Computed values

We ran PET-MAD-S 1.6+D3(BJ) (machine-learned potential) on Si3As4 in P31c, trigonal (-3.6% biaxial (0001) strain at constant perpendicular cell length) and found that its total energy per atom referenced to zero strain is 24.97 meV atom⁻¹ and its ⟨σ∥⟩ (tension positive) is -5.128 GPa.
When Al2Mn3InO9 in Cmc21, orthorhombic is calculated with PBE+U, the unit-cell parameter a is 9.787 Å, the unit-cell parameter b is 5.731 Å and the unit cell dimension c is 11.51 Å.
When K2CdH2Br2 in P4/mmm is calculated with PBE+D3(BJ), the heat of formation is -0.9 eV atom⁻¹.
When epsilon-vanadyl phosphate in Cc, monoclinic is calculated with PET-OMat-S+D3(BJ) (machine-learned potential), the volume is 12 Å3/atom. Experimentally, VPO5 (Pnma) has a volume of 11.87 Å³/atom (diffraction).
We ran PET-MAD-S 1.6 (machine-learned potential) on ordered SnS0.5Se0.5 in Cm, monoclinic (remark: doubtful: it relaxed to a cell whose proportions differ from the given one's by over 8%) and found that its heat of formation is -0.5 eV atom⁻¹.
We ran GGA-PBEsol on HfZr4N5 in I4/m (-1.5% uniaxial strain along [001], other dimensions held) and found that its density of states within about 0.2 eV of the Fermi energy is 0.309 states/eV per atom, its total energy per atom referenced to zero strain is 5.630 meV atom⁻¹ and its axial stress under uniaxial loading (tensile positive) is -10.17 GPa.
When Al6P5As in P-4m2, tetragonal is calculated with GGA-PBEsol, the orientationally averaged effective hole mass (harmonic average) is 0.334 m₀.
We ran r²SCAN on ordered K0.5Li0.5Ta0.5Nb0.5O3 in R3, rhombohedral (remark: doubtful: it includes the strain energy of another functional's geometry) and found that its heat of formation is -2.8 eV atom⁻¹.
When SnTiSrBaO6 in F-43m, cubic (-4.5% biaxial (001) strain at constant perpendicular cell length) is calculated with HSE06+D3(BJ)-ATM, the calculated VBM–CBM gap is 5.4 eV.
We ran GGA-PBEsol on ZrMn2GeO6 in R3, rhombohedral and found that its max. atomic spin moment ms is 4.322 μB.
When Al2RhRu in Fm-3m, cubic is calculated with GGA-PBE, the min. optical phonon freq. at Γ (imag. as negative) is 208.0 cm-1.
When BiSbS3 in C2 (+1% biaxial strain in the (001) plane) is calculated with GGA-PBEsol, the volume is 25 Å3/atom.
We ran MACE-MPA-0 (machine-learned potential) on Ti2ZrBa3O9 in P4mm, tetragonal (+3% uniaxial deformation along [100], cell otherwise fixed) and found that its total energy per atom referenced to zero strain is 9.254 meV atom⁻¹ and its axial stress under uniaxial loading (tensile positive) is 6.741 GPa.
When L11 CuNi in R-3m, rhombohedral is calculated with LDA, the volume is 10 Å3/atom.
When iron tetraboride in Pnnm, orthorhombic (at p = 5 GPa) is calculated with GGA-PBEsol, the longest Fe–X distance (X = first-shell neighbor) is 2.218 Å and the ΔV/V0 is -1.695 %.
When In2ScAlN4 in I-42m (on the lattice of In2GaAlN4) is calculated with GGA-PBE, the ⟨dNN⟩ is 1.978 Å and the Sc-site bond length averaged over the 4 nearest neighbours is 2.080 Å.
When 21R-silicon carbide is calculated with GGA-PBE, the unit-cell parameter a is 3.095 Å, the unit cell dimension c is 53.14 Å, the ρ is 3.172 g/cm³, the ⟨dNN⟩ is 1.895 Å, the distance from carbon to the closest atom in its first coordination shell is 1.894 Å and the longest C–X distance (X = first-shell neighbor) is 1.903 Å. In the lab, it shows a = 3.073, c = 52.78 Å (21R (ccchcch stacking), hexagonal axes). In the lab, SiC (6H, P63mc) shows a density of 3.211 g/cm³ (300 K).
We ran LDA on NiCoW4 in R-3m, rhombohedral (remark: doubtful: it includes the strain energy of another functional's geometry) and found that its heat of formation is 0.8 eV atom⁻¹.
We ran GGA-PBE on ordered Mg0.5Zn0.5GeO3 in R3, rhombohedral and found that its electron effective mass is 0.26 m₀.
When ordered Al0.5Ga0.5Sb0.625As0.375 in P3m1, trigonal is calculated with LDA, the volume is 26 Å3/atom.
We ran PBE+D3 on AlGaO3 in R3c, rhombohedral (under biaxial strain of -3% in the (0001) plane) and found that its orientationally averaged effective hole mass (harmonic average) is 1.429 m₀.
We ran GGA-PBE on Os2LiK2O6 in R-3, rhombohedral (-2.4% uniaxial strain parallel to [0001]) and found that its max. atomic spin moment ms is 0.372 μB, its total energy per atom referenced to zero strain is 3.230 meV atom⁻¹ and its axial stress under uniaxial loading (tensile positive) is -2.740 GPa.
When ordered Hf0.5Zr0.5O2 in P-4m2, tetragonal (under biaxial strain of -1% in the (001) plane) is calculated with SevenNet-0+D3(BJ) (machine-learned potential) (remark: without LO-TO splitting), the highest phonon wavenumber at q = 0 (without LO–TO splitting) is 657 cm-1.
We ran HSEsol on zinc-blende GaP in F-43m and found that its calculated lowest direct band-gap energy E_dir is 2.805 eV. When it is measured, the smallest direct gap is 2.78 eV (E0 end point of the alloy series).
When delta′-niobium nitride (input structure in space group P63/mmc) is calculated with r²SCAN, the volume is 11 Å3/atom. When it is measured, the volume is 10.55 Å³/atom (diffraction).
When scandium monotelluride in P63/mmc, hexagonal is calculated with PET-OMAD-S (machine-learned potential), the volume is 24 Å3/atom. Experiment gives ScTe (P63/mmc) a volume of 24.71 Å³/atom (293 K, diffraction).
When alpha-quartz silica in P3221, trigonal is calculated with SevenNet-0 (machine-learned potential), the bulk modulus is 34 GPa. Experimentally, it has a bulk modulus of 38 GPa (trigonal, polycrystal, 293 K).
When rutile molybdenum dioxide is calculated with WC, the total magnetic moment per atom is 0.6 μ_B/atom.
We ran LDA on SnPbSeTe in R3m, rhombohedral (under biaxial strain of -3.6% in the (0001) plane) (remark: without LO-TO splitting) and found that its highest phonon wavenumber at q = 0 (without LO–TO splitting) is 142 cm-1.
When HfTi3O8 in P2 (+3% biaxial strain in the (001) plane) is calculated with GFN1-xTB (tight binding) (remark: doubtful), the electron effective mass is 4.47 m₀.
When Mn2SSe in P-6m2 (at 20 GPa) is calculated with GGA-PBE (remark: doubtful), the density of states within about 0.2 eV of the Fermi energy is 0.359 states/eV per atom.
When V4Y3GdO16 in C222, orthorhombic is calculated with PBE+U, the total magnetic moment per atom is 0.3 μ_B/atom.